When a germanium-on-nitrogen substitution (Ge<sub>N</sub>) (site 2 of 4) in α-Si<sub>3</sub>N<sub>4</sub> [P31c, No. 159] (1 of 16 replaced) is calculated with hybrid DFT (HSE06), the theoretical largest gap near E<sub>F</sub> is 2.170 eV and the theoretical electronic gap between occupied and empty levels is 0.000 eV. Experiment gives undoped Si3N4 (P31c) an optical gap of 5.6 eV (powder, diffuse reflectance edge).
We ran DFT (PBE) on a neutral vacant zinc site (Va<sub>Zn</sub>) in rhombohedral Mg<sub>3</sub>ZnO<sub>4</sub> [R-3m, No. 166] (32-site supercell) and found that its theoretical largest gap near E<sub>F</sub> is 3.799 eV and its theoretical electronic gap between occupied and empty levels is 0.000 eV.
We ran PBE0@PBE on a neutral vacant selenium site (Va<sub>Se</sub>) in tetragonal Cd<sub>2</sub>SSe [P-4m2, No. 115] (32-site supercell) and found that its theoretical largest gap near E<sub>F</sub> is 2.621 eV and its theoretical electronic gap between occupied and empty levels is 2.621 eV.
We ran DFT (PBEsol) on In substituting for Ti in TiNF [I41md] (1 in 10) and found that its theoretical largest gap near E<sub>F</sub> is 1.702 eV and its theoretical electronic gap between occupied and empty levels is 0.000 eV.
When a neutral vacant antimony site (Va<sub>Sb</sub>) in monoclinic BiSbN<sub>2</sub>F<sub>2</sub> [C2/c, No. 15] (24-site supercell) is calculated with PBE+D3(BJ), the theoretical largest gap near E<sub>F</sub> is 1.029 eV and the theoretical electronic gap between occupied and empty levels is 0.038 eV.
When monoclinic BaTiO<sub>3</sub> [Pm, No. 6] is calculated with DFT (PBE), the theoretical largest gap near E<sub>F</sub> is 1.766 eV and the theoretical electronic gap between occupied and empty levels is 1.766 eV. Experimentally, BaTiO3 (tetragonal, P4mm) has a band gap of 3.3 eV.
When a tin-on-aluminum substitution (Sn<sub>Al</sub>) (next to 1 As and 3 P) in trigonal Ga<sub>3</sub>Al<sub>3</sub>P<sub>2</sub>As<sub>4</sub> [P3m1, No. 156] (1 of 9 replaced) is calculated with DFT (r2SCAN) (remark: doubtful), the theoretical largest gap near E<sub>F</sub> is 1.009 eV.
When substitutional phosphorus (P<sub>C</sub>) in a sheet of C (12.5% P-doped) is calculated with hybrid DFT (HSE06) (remark: doubtful), the theoretical largest gap near E<sub>F</sub> is 0.872 eV.
We ran DFT (r2SCAN) on a boron-on-carbon substitution (B<sub>C</sub>) (site 2 of 3) in hexagonal SnC [P6<sub>3</sub>mc, No. 186] (1 of 24 replaced) (remark: doubtful) and found that its theoretical largest gap near E<sub>F</sub> is 0.716 eV.
We ran DFT (PBEsol) on a neutral vacant nitrogen site (Va<sub>N</sub>) in sinoite (Si<sub>2</sub>N<sub>2</sub>O) (40-site supercell) and found that its theoretical largest gap near E<sub>F</sub> is 1.710 eV and its theoretical electronic gap between occupied and empty levels is 0.703 eV.
When InGaO3 [Cm] is calculated with DFT (r2SCAN), the theoretical largest gap near E<sub>F</sub> is 2.046 eV and the theoretical electronic gap between occupied and empty levels is 2.046 eV. Experiment gives InGaO3 (β-Ga2O3 type, C2/m) a band gap of 3.3 eV (approximate).
When a selenium atom occupying a bromine lattice site (Se_Br) in trigonal Mg₄AsBr₃Cl₂ [No. 157] (1-in-9 replacement) is calculated with DFT (r2SCAN), the theoretical largest gap near E<sub>F</sub> is 1.309 eV and the theoretical electronic gap between occupied and empty levels is 1.023 eV.
We ran r2SCAN+D4 on tetragonal LiGaSe<sub>2</sub> [P-4m2, No. 115] and found that its theoretical largest gap near E<sub>F</sub> is 1.781 eV and its theoretical electronic gap between occupied and empty levels is 1.781 eV. In the lab, LiGaSe2 (Pna21) shows a band gap of 3.65 eV (single crystal, 298 K).
We ran PW91 on a germanium-on-gallium substitution (Ge<sub>Ga</sub>) (site 4 of 4) in monoclinic Ga<sub>2</sub>BP<sub>3</sub> [Pm, No. 6] (1 of 8 replaced) and found that its theoretical largest gap near E<sub>F</sub> is 0.872 eV and its theoretical electronic gap between occupied and empty levels is 0.000 eV.
When rhombohedral perovskite KNbO<sub>3</sub> is calculated with WC, the theoretical largest gap near E<sub>F</sub> is 2.304 eV and the theoretical electronic gap between occupied and empty levels is 2.304 eV.
We ran hybrid DFT (HSE06) on a vanadium-on-titanium substitution (site 2 of 2) in trigonal BaSr<sub>2</sub>Ti<sub>3</sub>O<sub>9</sub> [P-3m1, No. 164] (1 of 6 replaced) and found that its theoretical largest gap near E<sub>F</sub> is 1.972 eV and its theoretical electronic gap between occupied and empty levels is 0.000 eV.
When a germanium-on-arsenic substitution (Ge<sub>As</sub>) (next to 2 Ga and 2 In) in orthorhombic In<sub>2</sub>GaAs<sub>3</sub> [Imm2, No. 44] (1 of 15 replaced) is calculated with r2SCAN+D3(BJ)-ATM, the theoretical largest gap near E<sub>F</sub> is 0.318 eV and the theoretical electronic gap between occupied and empty levels is 0.000 eV.
We ran DFT (r2SCAN) on a neutral arsenic-on-gallium antisite (As<sub>Ga</sub>) in CuAu-ordered Ga<sub>2</sub>PAs [P-4m2, No. 115] (32-site supercell) and found that its theoretical largest gap near E<sub>F</sub> is 0.432 eV and its theoretical electronic gap between occupied and empty levels is 0.432 eV. Experimentally, undoped GaP0.5As0.5 (alloy, F-43m) has a band gap of 2.05 eV.
We ran PBE+D3(BJ) on neutral interstitial oxygen (O<sub>i</sub>) in rhombohedral Mg<sub>2</sub>SnSiO<sub>6</sub> [R3, No. 146] (40-site supercell) and found that its theoretical largest gap near E<sub>F</sub> is 3.052 eV and its theoretical electronic gap between occupied and empty levels is 3.052 eV.
We ran PBE0@PBE on an arsenic-on-nitrogen substitution (As<sub>N</sub>) in c-BN (1 of 27 replaced) and found that its theoretical largest gap near E<sub>F</sub> is 5.083 eV and its theoretical electronic gap between occupied and empty levels is 5.083 eV. When undoped BN (cubic, F-43m) is measured, the band gap is 6.4 eV.
When Hg substituting for In in a sheet of InGaSe2 (1 in 8) is calculated with DFT (r2SCAN), the theoretical largest gap near E<sub>F</sub> is 1.866 eV and the theoretical electronic gap between occupied and empty levels is 0.000 eV.
We ran SCAN on sulvanite-type Cu<sub>3</sub>TaS<sub>4</sub> and found that its theoretical largest gap near E<sub>F</sub> is 2.114 eV and its theoretical electronic gap between occupied and empty levels is 2.114 eV. As measured, Cu3TaS4 (P-43m) has a band gap of 2.83 eV (powder, optical spectroscopy).
We ran B3LYP on a neutral vacant oxygen site (Va<sub>O</sub>) (next to 4 Zn) in trigonal CdZn<sub>2</sub>O<sub>3</sub> [P3m1, No. 156] (24-site supercell) and found that its theoretical largest gap near E<sub>F</sub> is 1.556 eV and its theoretical electronic gap between occupied and empty levels is 1.556 eV.
When Ge3Si5 [Pm] is calculated with DFT (PBEsol), the theoretical largest gap near E<sub>F</sub> is 0.408 eV and the theoretical electronic gap between occupied and empty levels is 0.408 eV.
When an iodine-on-chlorine substitution (I<sub>Cl</sub>) (site 3 of 3) in trigonal Cs<sub>5</sub>RbCl<sub>6</sub> [P-3m1, No. 164] (1 of 18 replaced) is calculated with HSE06@PBE, the theoretical largest gap near E<sub>F</sub> is 5.484 eV and the theoretical electronic gap between occupied and empty levels is 5.484 eV.
We ran r2SCAN+D3(BJ) on monoclinic GeSi<sub>3</sub>O<sub>8</sub> [C2/m, No. 12] and found that its theoretical largest gap near E<sub>F</sub> is 4.687 eV and its theoretical electronic gap between occupied and empty levels is 4.687 eV.
We ran PBE0@PBE on WMoSe2Te2 [P-6m2] and found that its theoretical largest gap near E<sub>F</sub> is 1.901 eV and its theoretical electronic gap between occupied and empty levels is 1.901 eV.
We ran DFT (r2SCAN) on rhombohedral Zn<sub>2</sub>GaAl<sub>3</sub>O<sub>8</sub> [R-3m, No. 166] and found that its theoretical largest gap near E<sub>F</sub> is 4.319 eV and its theoretical electronic gap between occupied and empty levels is 4.319 eV.
When orthorhombic MgCdSSe [Pmm2, No. 25] is calculated with DFT (PBEsol), the theoretical largest gap near E<sub>F</sub> is 1.577 eV and the theoretical electronic gap between occupied and empty levels is 1.577 eV.
When hexagonal InTe [P6<sub>3</sub>/mmc, No. 194] (ε<sub>biaxial</sub> = -1.2%, strain plane (0001)) is calculated with PBE0, the theoretical largest gap near E<sub>F</sub> is 1.615 eV and the theoretical electronic gap between occupied and empty levels is 1.615 eV. In the lab, InTe (P63/mmc) shows a band gap of 2.1 eV (film, 1 layer, scanning tunnelling spectroscopy).
We ran DFT (r2SCAN) on a gallium-on-zinc substitution (Ga<sub>Zn</sub>) in tetragonal Ag<sub>2</sub>ZnO<sub>4</sub> [I4<sub>1</sub>/amd, No. 141] (1 of 4 replaced) and found that its theoretical largest gap near E<sub>F</sub> is 0.518 eV and its theoretical electronic gap between occupied and empty levels is 0.000 eV.
We ran r2SCAN+D3(BJ) on a neutral tellurium-on-zinc antisite (Te<sub>Zn</sub>) (site 2 of 2) in rhombohedral MgZnTe<sub>2</sub> [R3m, No. 160] (32-site supercell) and found that its theoretical largest gap near E<sub>F</sub> is 0.719 eV and its theoretical electronic gap between occupied and empty levels is 0.719 eV.